Calculated properties

With r2SCAN+D4, we obtain for the (110) surface plane of MgO (7.5 Å film) a CBM depth below vacuum of 2.24 eV. Experiment gives MgO (Fm-3m) an electron affinity of 1.2 eV. Calculations on a substitutional I impurity at the Se site (next to 3 Sb) in a sheet of BiSbSe3 (1 in 21) with BLYP+D3 (remark: doubtful) yield a work function φ of 3.84 eV. With DFT (PBE), we obtain for a substitutional Ag impurity at the Cu site in a sheet of SnCuO2 (25% Ag) (remark: doubtful) a work function φ of 5.27 eV. With DFT (PBE), we obtain for the (001) surface of reidite (ZrSiO4) (I41/a) (7.8 Å film) an ionization potential of 7.48 eV. With DFT (PBEsol), we obtain for ordered CsBr0.25Cl0.75 (Im-3m, cubic) a bulk modulus B of 18 GPa. Calculations on NbSrO3 (P4/mbm, tetragonal) with DFT (LDA) yield an average volume per atom of 12.6 A^3/atom. Experimentally, NbSrO3 (Pnma) has a volume of 13.07 Å³/atom (diffraction). Calculations on a substitutional Pb impurity at the Ga site (site 3 of 5) in AlGa5As4Sb2 (P1, triclinic) (1 in 10) with WC (remark: doubtful: it includes the strain energy of another functional's geometry) yield a ΔE_sub of 1.46 eV. With PBE0@PBE, we obtain for a neutral Si-site vacancy (site 2 of 2) in ordered Ge0.25Si0.75O2 (C2, monoclinic) (24-atom cell) a theoretical E_LUMO − E_HOMO of 3.180 eV, a total magnetic moment per cell of 4 Bohr magnetons and a highest spin magnetic moment among all atomic sites of 0.587 Bohr magnetons. With GFN1-xTB (tight binding), we obtain for ordered Ge0.1Si0.9 (Imm2, orthorhombic) a theoretical largest gap near EF of 0.480 eV and a theoretical E_LUMO − E_HOMO of 0.480 eV. With PW91, we obtain for a substitutional Sb impurity at the Sn site (next to 1 Ge and 3 Si) in ordered Sn0.25Ge0.625Si0.125 (P3m1, trigonal) (1 in 8) (remark: doubtful) a ΔE_sub of 0.32 eV. Calculations on a sheet of GeSb2Te4 (R3m) (1 layer) with DFT (LDA) yield a cleavage energy Ecl of 0.33 J/m^2. Calculations on a (110) film of W (about 13 Å thick, with Co for the outermost W) with DFT (PBEsol) yield a total magnetic moment per atom of 0.32 Bohr magnetons per atom. With DFT (PBEsol), we obtain for rutile-type ZrO2 (P42/mnm, tetragonal) a theoretical band gap Eg of 3.59 eV. As measured, ZrO2 (P21/c) has a band gap of 5.5 eV. With MACE-MPA-0 (machine-learned potential), we obtain for NbMnGe4 (C2/m) (remark: without LO-TO splitting) a top zone-centre optical mode of 212 1/cm. Calculations on a substitutional Zn impurity at the Bi site in a sheet of Bi2Te3 (12.5% Zn) with DFT (PBEsol) (remark: doubtful) yield a work function φ of 5.42 eV. Calculations on a sheet of SbBr3 (R-3, rhombohedral) (3 layers) with r2SCAN+D3(BJ) yield an ionization potential of 6.91 eV. Calculations on a sheet of GeBi2Te4 (R3m) (2 layers) with r2SCAN+rVV10 (remark: doubtful: so small a gap may close between the k-points) yield a theoretical band gap Eg of 0.09 eV. In experiments on bulk GeBi2Te4 (R-3m), the band gap is 0.2 eV. With DFT (PBE), we obtain for TaNbP2 (C2) a lattice parameter a of 4.726 Å, a b of 11.41 Å, a c of 7.469 Å, a theoretical density of 8.753 g cm⁻³, a mean nearest-neighbour distance of 2.536 Å and a conventional unit cell angle β of 108.4 degrees. With PBE+D3(BJ), we obtain for a sheet of BiSbTe3 (R3m) (3 layers) a cleavage energy Ecl of 0.47 J/m^2. With DFT (r2SCAN), we obtain for the (100) surface plane of KRbS3 (Cmc21, orthorhombic) (14.7 Å film) a mean nearest-neighbour distance of 2.525 Å, a distance between the top and bottom atomic planes of the slab of 14.44 Å and a closest atom–atom distance of 2.057 Å. Calculations on the (110) surface of cubic BAs (F-43m) (11.8 Å film) with SevenNet-l3i5 (machine-learned potential) yield a γ_surf of 1.01 J/m^2. With WC, we obtain for a (110) film of NaBi (about 12 Å thick ({100} on the underlying cubic axes), with Cd for the outermost Na) (remark: doubtful) a N(E) within ~0.2 eV of EF of 0.350 states/eV per atom. Calculations on the (11-20) surface of InGaNAs (R3m) (3.7 Å film) with r2SCAN+D3(BJ) (remark: doubtful: it includes the strain energy of another functional's geometry) yield a γ_surf of 0.13 J/m^2. Calculations on a neutral S-site vacancy (site 1 of 3) in ordered MoS1.5Se0.5 (Pmn21, orthorhombic) (24-atom cell) with PBE+D3(BJ) yield an avg. 1NN radial relaxation around the defect (+ outward, − inward) of -0.024 Å and a max. displacement of host atoms of 0.050 Å. Calculations on the (11-20) surface plane of rhombohedral Al4C3 (8.3 Å film) with DFT (PBEsol) yield a mean nearest-neighbour distance of 1.959 Å, a distance between the top and bottom atomic planes of the slab of 6.881 Å and a closest atom–atom distance of 1.922 Å. With DFT (PBEsol), we obtain for Al3CuCo (P3m1, trigonal) a C33 of 287.1 GPa and a C44 of 83.75 GPa. With DFT (PBEsol), we obtain for alpha-Sr2VO4 (I4/mmm) an average volume per atom of 12.9 A^3/atom. Experimentally, it has a volume of 13.22 Å³/atom (diffraction). With PET-MAD-S 1.6 (machine-learned potential), we obtain for Al4Sb3Bi (Pmm2, orthorhombic) a formation energy of -0.20 eV/atom. With hybrid DFT (HSE06), we obtain for a sheet of InS (P63/mmc, hexagonal) (2 layers) a theoretical minimum direct band gap of 2.339 eV. Experiment gives bulk InS (Pnnm) a smallest direct gap of 2.44 eV (single crystal, 300 K, optical measurements). Calculations on PbSnS2 (P4/mmm, tetragonal) with DFT (PBEsol) yield a lattice parameter a of 4.120 Å, a c of 5.835 Å, a theoretical density of 6.539 g cm⁻³, a mean nearest-neighbour distance of 2.913 Å and an average bond length from S to its 6 closest atoms of 2.915 Å. Experiment gives PbSnS2 (teallite, Pnma) a density of 6.36 g/cm³. With DFT (r2SCAN), we obtain for the (010) surface plane of In3AgNa2S6 (C2/m, monoclinic) (17.0 Å film) a CBM depth below vacuum of 3.54 eV. With DFT (PBEsol), we obtain for a substitutional P impurity at the O site (1-fold site) in CSiO4 (I41md, tetragonal) (1 in 16) a total magnetic moment per cell of 1 Bohr magnetons and a highest spin magnetic moment among all atomic sites of 0.253 Bohr magnetons.